[r²SCAN] RbF2 (Pa-3) (remark: the magnetic order is undecided): largest atomic magnetic moment = 0.48 μ_B, saturation magnetization = 0.17 T, lowest energy among non-FM spin configurations, referenced to FM = 0.0 meV per magnetic atom
[r²SCAN] Na4OI2 (I4/mmm): volume per atom = 24.5 Å^3/atom; vs measured: volume = 25.03 Å³/atom (diffraction)
[r²SCAN] Li7Mn3P5 (C2): enthalpy of formation = -0.70 eV atom⁻¹
[r²SCAN] NaLaTiO4 (Ama2): electronic dielectric permittivity εel (r2SCAN meta-GGA) = 3.78
[r²SCAN] hexagonal In₃Zn₂PdLu₃ (P-62m, #189), element: H: average binding energy of inserted H = 0.55 eV
[GGA-PBE] tetragonal MnCsF₄ (I4/mcm, #140): density = 3.42 g/cm3, ΔE vs. competing phases = 55 meV/atom, cohesive energy of the solid = 4.14 eV atom⁻¹
[r²SCAN] trigonal LaGeRuO₆ (P-31m, #162): net magnetization = 0.00 μB per atom
[r²SCAN] tetragonal Cu₂TlS₂ (I4/mmm, #139): S p character at EF = 54 %
[GGA-PBE] cubic CaTe₂ (Pa-3, #205): calculated lowest direct bandgap = 1.77 eV
[r²SCAN] monoclinic CdCaB₂O₅ (Pc, #7), gap: HSE06, wavelength: 589, thickness: 500: calculated Kane energy at the minimum direct band gap = 0.17 eV
[PET-MAD, harmonic (on a structure that the potential relaxed and DFT didn't)] rhombohedral PbLiBr₃ (R3c, #161): wavenumber of the lowest-lying q = 0 optical phonon computed with an ML potential (negative for an unstable mode) = 47 1/cm, maximum phonon frequency at Γ from a machine-learned interatomic potential (no NAC) = 230 1/cm, lowest vibrational wavenumber among modes that double the unit cell (machine-learned force field, negative when imaginary) = 22 1/cm, MLIP minimum phonon frequency ω_min (negative if imaginary, otherwise 0) = 0 1/cm, highest phonon wavenumber calculated with a machine-learning force field = 249 1/cm, ⟨ωph⟩ (ML potential) = 102 1/cm
[r²SCAN linear response] tetragonal OsKO₄ (I4₁/a, #88), transition: Néel: paramagnetic Curie temperature θp from linear-response theory = -46 K, linear-response magnon bandwidth W = 27 meV, spin-wave speed c from linear-response exchange parameters = 12.8 km/s
[r²SCAN] LiInMo4S8 (F-43m): density = 4.92 g/cm3, cohesive energy of the solid = 4.51 eV atom⁻¹
[r²SCAN] orthorhombic Ru₃Lu₂Si₅ (Ibam, #72): density = 8.36 g/cm3, ΔE vs. competing phases = -46 meV/atom, cohesive energy of the solid = 5.94 eV atom⁻¹, total DOS at the Fermi energy = 0.14 per eV per atom
[r²SCAN] orthorhombic NiFeB (Fmmm, #69): enthalpy of formation = -0.21 eV atom⁻¹
[r²SCAN+D4] monoclinic AuSeBr (P2₁/c, #14): density = 6.91 g/cm3, ΔE vs. competing phases = 28 meV/atom
[r²SCAN] rhombohedral MgS₂O₆ (R-3, #148): net magnetization = 0.00 μB per atom
[r²SCAN+U] triclinic Mn₂F₅ (P-1, #2): density = 3.65 g/cm3, ΔE vs. competing phases = -5 meV/atom; vs measured: Mn2F5 (phase not stated): density = 3.93 g/cm³ (powder, X-ray density from the cell, X-ray diffraction)
[r²SCAN] 2H-TaNaS₂: enthalpy of formation = -1.36 eV atom⁻¹
[r²SCAN+rVV10] cubic Cu₄Rb₃Br₁₂ (Im-3m, #229): density = 4.70 g/cm3, ΔE vs. competing phases = 64 meV/atom, cohesive energy of the solid = 2.79 eV atom⁻¹, total DOS at the Fermi energy = 0.31 per eV per atom
[r²SCAN+rVV10] orthorhombic GaCo₂AgSe₄ (Pmn2₁, #31): largest atomic magnetic moment = 2.27 μ_B, saturation magnetization = 0.00 T, lowest energy among non-FM spin configurations, referenced to FM = -115 meV per magnetic atom
[r²SCAN] orthorhombic NaPH₂ (Cmcm, #63): volume per atom = 18.2 Å^3/atom
[r²SCAN+U] monoclinic MnSe₂O₆ (P2₁/c, #14): calculated lowest direct bandgap = 2.10 eV
[GGA-PBE] cubic PtNdSb (F-43m, #216) (remark: 4f levels left out): calculated lowest direct bandgap = 0.15 eV